Calculated properties

Q: What does vdW-DF3-opt1 give for hexagonal Xe (P6₃/mmc) (at a pressure of 4.5 GPa)?
A: The lowest ω_opt(Γ) (< 0 if imaginary) is 45.99 cm-1.

Q: What does r²SCAN give for tetragonal Si₁₃C (I4̄m2) (in the Ge₁₃C lattice)?
A: The lowest ω_opt(Γ) (< 0 if imaginary) is 65.55 cm-1.

Task: estimate the MACE-MPA-0 (machine-learned potential) result for tetragonal MgNi₂Al (P4/mmm) (uniaxially strained by +1.5% along [110]).
Answer: lowest ω_opt(Γ) (< 0 if imaginary) 139.8 cm-1

Task: estimate the PBEsol result for half-Heusler LuNiSb (F4̄3m).
Answer: lowest ω_opt(Γ) (< 0 if imaginary) 161.4 cm-1, average κL at 300 K 12.10 W m-1 K-1 and mean κ_lat of the monoisotopic crystal at T = 300 K 12.30 W m-1 K-1
Experimentally, it has a thermal conductivity of 5.9 W/(m K) (polycrystal, 300 K, less the electrons' part, laser flash).

Q: What does HSE06 give for orthorhombic Ta₅Zr (Cmmm) (in the Ta₅Nb lattice)?
A: The lowest ω_opt(Γ) (< 0 if imaginary) is 12.45 cm-1.

Task: estimate the PBEsol result for tetragonal TaCu₆Al (P4/mmm).
Answer: lowest ω_opt(Γ) (< 0 if imaginary) 94.35 cm-1

Q: What does PET-MAD-S 1.6+D3(BJ) (machine-learned potential) give for cubic Fr₂AgAsCl₆ (Fm3̄m)?
A: The lowest ω_opt(Γ) (< 0 if imaginary) is 44.92 cm-1.

Task: estimate the HSE06 result for CsKH2I4 (I422).
Answer: lowest ω_opt(Γ) (< 0 if imaginary) 14.14 cm-1

Task: estimate the r²SCAN result for cubic SrPbFeTaO₆ (F4̄3m) (remark: not the ground state).
Answer: lowest ω_opt(Γ) (< 0 if imaginary) -120.8 cm-1

Task: estimate the GAM result for trigonal ordered In₀.₂₅Ga₀.₇₅P₀.₂₅Sb₀.₇₅ (P3m1).
Answer: lowest ω_opt(Γ) (< 0 if imaginary) 33.52 cm-1

Q: What does MACE-MPA-0+D3(BJ) (machine-learned potential) give for trigonal GeSn₂S₅Se (P3m1)?
A: The lowest ω_opt(Γ) (< 0 if imaginary) is 18.86 cm-1.

Q: What does r²SCAN give for rhombohedral ordered AlP₀.₁₂₅As₀.₇₅Sb₀.₁₂₅ (R3m)?
A: The lowest ω_opt(Γ) (< 0 if imaginary) is 36.73 cm-1, the average κL at 300 K is 42.08 W m-1 K-1, the phonon thermal conductivity perpendicular to the c-axis at 300 K is 50.78 W m-1 K-1, the κL along the c axis at 300 K is 24.68 W m-1 K-1 and the mean κ_lat of the monoisotopic crystal at T = 300 K is 42.33 W m-1 K-1.